DFT results

With DFT (r2SCAN), we obtain for Pr3GaO6 (Cmc21) a volume of 15.4 A^3/atom.

In the lab, SbSiTe3 (R-3) shows a band gap of 0.6 eV (powder, optical absorption edge). Calculations on SbSiTe3 (R-3) with hybrid DFT (HSE06) yield a calculated minimum direct band gap of 0.92 eV.

With TDDFT on the F centre (PBE0, in an embedded cluster), we obtain for RbNaO (P4/nmm) a TDDFT ⟨E_abs⟩ of the F center of 3.33 eV, a position of the lowest-energy component of the F-center band from time-dependent DFT of 3.25 eV and a F-band splitting from TDDFT of 0.11 eV.

With DFT (r2SCAN), we obtain for Fe2Al(22-1) surface (C2/m) a vacuum work function of 4.59 eV.

Calculations on KNbOI4 (C2) with hybrid DFT (HSE06) yield a calculated minimum direct band gap of 1.42 eV.

With the Bethe-Salpeter equation (on r²SCAN's bands), we obtain for potassium strontium orthovanadate (Pnma) (gap: G0W0) a BSE binding energy of the lowest singlet exciton of 2.390 eV, a splitting between the lowest singlet and the first non-dark singlet of 281 meV and an E(S1) − E(T1) of 372.2 meV.

With DFT (r2SCAN), we obtain for the (01-11) surface of Sr3CaMg8(PO4)8 (P-3) a specific surface energy of 0.75 J/m^2.

Calculations on NaLiBi (P-62m) with r²SCAN+rVV10 yield a total magnetic moment per atom of 0.00 μB per atom.